DFT results

Crystal & Symmetry & Case & Functional & Remark & Result & observed \\
\hline
Ni4AgS8 & F-43m & - & PET-OMat-S (machine-learned potential) & - & compression modulus 70 GPa & - \\
zinc-blende CdSe & F-43m & C substituting for Se, 1 in 16 & r2SCAN & doubtful & largest local spin magnetic moment μ_spin 0.882 μB & - \\
Li6Ba4TaNbN8 & C2 & - & LAK & doubtful: it includes the strain energy of another functional's geometry & energy relative to the composition-weighted average of Li3Ba2TaN4 and Li3Ba2NbN4 in their C2/c forms 0.056 meV atom⁻¹ & - \\
dimercury sulfate (Hg2SO4) & P2/c & - & LDA & doubtful: it includes the strain energy of another functional's geometry & E_f -1.21 eV/atom & formation enthalpy -740 kJ/mol (298.15 K, CODATA evaluation of measurements) \\
D0c Pt3Al & - & magnesium-on-aluminum substitution (Mg_Al), substituted fraction x = 1/8 & r2SCAN & - & near-Fermi-level density of states (DOS, window half-width ≈ 0.4 eV) 0.530 states/eV per atom & - \\
intermetallic TiAgIn & C2/m & - & r2SCAN & - & mean atomic volume 18.8 Å³/atom & - \\
Ga2NP & Pmc2_1 & - & HSE06 & - & E_f -0.35 eV/atom & - \\
yttrium platinum aluminum germanide (Y3PtAl3Ge2) & P-62m & - & HISS+SOC & - & near-Fermi-level density of states (DOS, window half-width ≈ 0.2 eV) 0.341 states/eV per atom & - \\
Si2Te & - & neutral silicon on the tellurium site (Si_Te) in a sheet, 24-atom simulation cell, Si-rich chemical potentials & WC & doubtful: it includes the strain energy of another functional's geometry & ΔEf 1.22 eV & - \\
VIr3 & Pm-3m & Sb substituting for V, 1 in 8 & r2SCAN & - & substitutional energy 2.39 eV & - \\
scandium orthoaluminate perovskite & - & lanthanum-on-scandium substitution (La_Sc), substituted fraction x = 1/8 & r2SCAN & doubtful & substitutional energy 1.38 eV & - \\
Pt2CuAl & P4/mmm & Ni substituting for Cu, 1 in 8 & optB88-vdW & doubtful: it includes the strain energy of another functional's geometry & substitutional energy 0.09 eV & - \\
silver copper indium selenide (Ag2CuInSe4) & I-42m & - & PBEsol & - & near-Fermi-level density of states (DOS, window half-width ≈ 0.2 eV) 0.478 states/eV per atom; Voigt–Reuss–Hill shear modulus 10.06 GPa; VRH Young's modulus 28.43 GPa; stiffness matrix element C11 91.27 GPa; stiffness matrix element C12 88.50 GPa; stiffness matrix element C13 28.08 GPa & - \\
hafnium zirconium nitride (Hf3Zr4N7) & R3 & phosphorus-on-nitrogen substitution (P_N) (site 2 of 3), substituted fraction x = 1/14 & HSE06 & - & near-Fermi-level density of states (DOS, window half-width ≈ 0.4 eV) 0.292 states/eV per atom & - \\
La6GeSe5 & C2/m & I substituting for Se (site 3 of 3), 1 in 15 & PBEsol & - & near-Fermi-level density of states (DOS, window half-width ≈ 0.4 eV) 0.534 states/eV per atom & - \\
Rb2Se5 & C2/m & neutral Se vacancy (4-fold site), 28-atom cell, Se-rich & HSE06 & doubtful: it includes the strain energy of another functional's geometry & ΔEf 1.42 eV & - \\
silver antimony disulfide (AgSbS2) & Pnma & - & PBEsol & - & compression modulus 43 GPa & - \\
vanadium tantalum niobium carbide (V3Ta2NbC6) & P4mm & neutral missing tantalum atom (Va_Ta) (site 2 of 2), 48-atom cell, chemical potentials of the pure elements & HSE06 & doubtful: it includes the strain energy of another functional's geometry & ΔEf 5.84 eV & - \\
intermetallic MoNi2(001) & I4/mmm & 16.1 Å thick & vdW-DF3-opt1 & - & surface energy 2.53 J/m² & - \\
barium tin phosphide (Ba4SnP) & P4/mmm & (101) surface plane, 4.6 Å thick & HISS+SOC & - & near-Fermi-level density of states (DOS, window half-width ≈ 0.2 eV) 0.886 states/eV per atom & - \\
intermetallic K4CdBi2 & R-3m & - & PET-MAD-S 1.6 (machine-learned potential) & - & stiffness matrix element C44 1.61 GPa; polycrystalline Poisson's ratio ν (Hill average) 0.311; polycrystalline longitudinal sound velocity 2.331 km s⁻¹; vt (polycrystal) 1.222 km s⁻¹; Debye temperature derived from elastic moduli 113.0 K & - \\
Li4ZnCdGe2S8 & Amm2 & - & r2SCAN & - & ρ_calc 3.091 g/cc; average nearest-neighbour interatomic distance 2.291 angstrom; a-axis length 7.629 angstrom; unit-cell parameter b 7.629 angstrom; c 11.21 angstrom; mean Cd–neighbor distance (4 nearest neighbors) 2.532 angstrom & - \\
beta-bismuth iron oxide & - & - & HSE06 & not the ground state & mean atomic volume 12.0 Å³/atom & BiFeO3 (R3c): volume 12.40 Å³/atom (10 K, diffraction) \\
cesium potassium hafnium telluride (CsK3Hf4Te8) & R3m & - & r2SCAN & - & E_f -1.03 eV/atom & - \\
intermetallic ScPd4ZnGa2 & Immm & - & optB88-vdW & - & near-Fermi-level density of states (DOS, window half-width ≈ 0.4 eV) 0.377 states/eV per atom & - \\
ordered Cd0.6Hg0.4Te(100) & Imm2 & 4.6 Å thick & PBEsol & - & calculated band gap 1.67 eV & - \\
In3Al3As4Sb2 & Cm & neutral As vacancy (site 2 of 4), 36-atom cell & AK13 & - & calculated widest gap in the density of states around EF 0.209 eV; calculated E_gap (HOMO-LUMO) 0.000 eV & - \\
titanium tin platinum selenide (TiSnPtSe6) & P312 & - & r2SCAN+rVV10 & - & mean atomic volume 24.2 Å³/atom & - \\
intermetallic Zr2MnRh(110) & P4/mmm & 6.8 Å thick & PBEsol & - & average nearest-neighbour interatomic distance 2.696 angstrom; geometric slab thickness excluding atomic radii 4.648 angstrom; smallest interatomic separation 2.625 angstrom & - \\
VPt2Se4Te2 & C2/m & sulfur-on-tellurium substitution (S_Te), substituted fraction x = 1/6 & HSEsol & - & total spin moment per cell 3.557 μB; largest local spin magnetic moment μ_spin 1.871 μB & - \\
cerous sulfide (Ce2S3) & Pnma & - & PBEsol & - & a-axis length 7.335 angstrom; unit-cell parameter b 3.971 angstrom; c 15.14 angstrom; ρ_calc 5.669 g/cc; average nearest-neighbour interatomic distance 2.783 angstrom; smallest interatomic separation 2.772 angstrom & a = 7.532, b = 4.097, c = 15.728 Å (diffraction, on the paper's own axes), density 5.18 g/cm³ (α) \\
trisilver phosphate (Ag3PO4) & R3c & neutral hydrogen in an interstitial position (H_i), 32-atom cell, chemical potentials of the pure elements & LDA & doubtful: it includes the strain energy of another functional's geometry & ΔEf -0.07 eV & - \\